Simulation summary

At the HSE06 hybrid DFT level, wurtzite MgSe (P63mc) (-1.2% biaxial strain in the (10-10) plane) shows a calculated E_gap of 3.67 eV. When unstrained MgSe (zinc blende, F-43m) is measured, the band gap is 4.05 eV (300 K).
At the HISS level, CaTi2O4 (Cmcm) shows a cell volume per atom of 10.6 Å³ per atom. As measured, it has a volume of 10.87 Å³/atom (diffraction).
According to BEEF-vdW, SnGeSe4 (C2/m) (+0.75% biaxial strain in the (100) plane) has an elastic strain energy of 1.032 meV/atom and a half-trace of the in-plane stress tensor (compression negative) of 0.809 GPa.
According to HSE06 hybrid DFT, Ba3SrZn2P2Sb2 (Pm) has a calculated E_gap of 1.05 eV.